Computed values

| Crystal | Symmetry | Case | Theory | Remark | Result | experiment |
|---|---|---|---|---|---|---|
| MgVF5 | C2/c | - | DFT-PBEsol | - | calculated E_gap 0.00 eV | - |
| MgHfPtZn | P42/mmc | +3.6% biaxial strain in the (001) plane | r2SCAN+rVV10 | - | D(E) averaged from about 0.2 eV below to about 0.2 eV above EF 0.387 states/eV per atom; average in-plane stress (tensile positive) 3.980 GPa | - |
| PtAuO2 | P2/m, No. 10 | -1% uniaxial strain parallel to [001] | DFT-r2SCAN | - | D(E) averaged from about 0.2 eV below to about 0.2 eV above EF 0.361 states/eV per atom; strain energy per atom 0.789 meV/atom; σ_uniaxial (tensile > 0) -1.453 GPa | - |
| Pd3In | Fm-3m, No. 225 | - | DFT-r2SCAN | - | formation energy per atom -0.46 eV/atom | Pd3In (I4/mmm): formation enthalpy -212.6 kJ/mol, or -0.5509 eV/atom (powder, 320 K, liquid-tin solution calorimetry) |
| ordered MoSe1.5Te0.5 | Cm, No. 8 | - | MACE-MPA-0 (machine-learned potential) | doubtful: it includes the strain energy of another functional's geometry | formation energy per atom -0.50 eV/atom | - |
| ScPt3Ge | P4mm | on the lattice of YPt3Ge | HSE12s | - | D(E) averaged from about 0.2 eV below to about 0.2 eV above EF 0.321 states/eV per atom | - |
| SnAu2F8 | P-1, No. 2 | - | B3LYP | - | calculated E_gap 3.31 eV | - |
| YSc4N5 | R-3m | - | DFT-r2SCAN | - | unit-cell edge length a 3.246 angstrom; length of lattice vector c 39.76 angstrom; mass density 4.652 g cm⁻³; mean distance to the closest neighbouring atom 2.286 angstrom | - |
| C14H8N2Se3 | Pca21, No. 29 | - | HSE06+D3 | - | average volume per atom 12.5 A^3/atom | volume 12.67 Å³/atom (296 K, diffraction) |
| CBr2OS | P21/c | - | HSE06+D3(BJ) | - | formation energy per atom -0.42 eV/atom | - |
| Mo6AlSi | P4/mmm, No. 123 | - | PET-OMat-S (machine-learned potential) | - | average volume per atom 15.3 A^3/atom | - |
| BaBi2S4 | Cmcm, No. 63 | cell parameters taken from SrBi2S4 | DFT-HSE06 | - | calculated Eg (direct) 1.485 eV; median energy of optical transitions 4.169 eV | - |
| WPt2Al4 | R-3m, No. 166 | - | DFT-r2SCAN | - | second-order elastic constant C33 290.3 GPa; second-order elastic constant C44 70.38 GPa; ν_VRH 0.315; polycrystalline longitudinal sound velocity 5.116 km s⁻¹; transverse elastic wave velocity in the polycrystal 2.659 km s⁻¹; elastic Debye temperature θD 354.4 K | - |
| A15 W | - | +1% uniaxial strain parallel to [111] | SevenNet-l3i5 (machine-learned potential) | - | average volume per atom 16.5 A^3/atom | unstrained W (Pm-3n): volume 16.42 Å³/atom (diffraction) |
| Y6Si2PTe3 | C2/m, No. 12 | - | DFT-PBEsol | - | average volume per atom 25.8 A^3/atom | - |
| IrGe2 | Fm-3m | - | LAK | - | formation energy per atom -0.22 eV/atom | - |
| Ag2Cu5 | I4/mmm, No. 139 | - | DFT-HSE06 | - | average volume per atom 13.7 A^3/atom | - |
| VS2 | R3m, No. 160 | at p = 0.5 GPa | HSE06+D3(BJ) | - | magnetic moment 0.33 μ_B/atom | - |
| Hf2NbSi2Ge | Cmmm, No. 65 | - | DFT (LDA) | doubtful: it includes the strain energy of another functional's geometry | formation energy per atom -0.47 eV/atom | - |
| SrRu2SiP | I4mm, No. 107 | - | DFT-PBEsol | - | formation energy per atom -0.83 eV/atom | - |
| TiGa2F8 | C2/m, No. 12 | - | rSCAN | - | calculated E_gap 2.57 eV | - |
| AgCo4 | I4/m, No. 87 | +1.5% (001) biaxial strain | DFT-PBEsol | - | magnetic moment 1.31 μ_B/atom | - |
| Ga2Al4P5As | Cm, No. 8 | +3% (001) biaxial strain | DFT-r2SCAN | - | average electron effective mass 0.39 m₀ | - |
| Sr4In2Zn6Sn3Ge5 | Fmm2, No. 42 | - | DFT-HSE06 | doubtful | D(E) averaged from about 0.4 eV below to about 0.4 eV above EF 0.157 states/eV per atom | - |
| Y2BiTe | Imma, No. 74 | - | DFT-PBEsol | - | calculated E_gap 0.00 eV | - |
| IrPtGe2Si2 | R-3m, No. 166 | - | r2SCAN+rVV10 | - | D(E) averaged from about 0.2 eV below to about 0.2 eV above EF 0.199 states/eV per atom | - |
| CaSnO3 | P4/mbm | - | MACE-MPA-0 (machine-learned potential) | - | average volume per atom 13.0 A^3/atom | CaSnO3 (Pm-3m): volume 10.97 Å³/atom (diffraction) |
| La4Ni6Au2SiGe7 | I-42m | -1% biaxial strain in the (001) plane | r2SCAN+rVV10 | - | average volume per atom 17.4 A^3/atom | - |
| Y2MnZrS6 | R3, No. 146 | +0.8% (10-10) biaxial strain | DFT-r2SCAN | - | magnetic moment 0.50 μ_B/atom | - |
| Cd2Zn3S3Se2 | R-3m, No. 166 | - | MACE-MPA-0 (machine-learned potential) | - | second-order elastic constant C11 69.37 GPa; second-order elastic constant C12 93.69 GPa; second-order elastic constant C13 49.56 GPa; second-order elastic constant C33 122.5 GPa; second-order elastic constant C44 29.50 GPa | - |
| gamma′-Ni3Al | - | +0.8% uniaxial strain parallel to [111] | EAM (force field) | - | strain energy per atom 0.693 meV/atom; σ_uniaxial (tensile > 0) 2.513 GPa | - |
| LiLuS2 | R-3m, No. 166 | -4.5% (0001) biaxial strain | DFT (LDA) | - | calculated Eg (direct) 2.413 eV | - |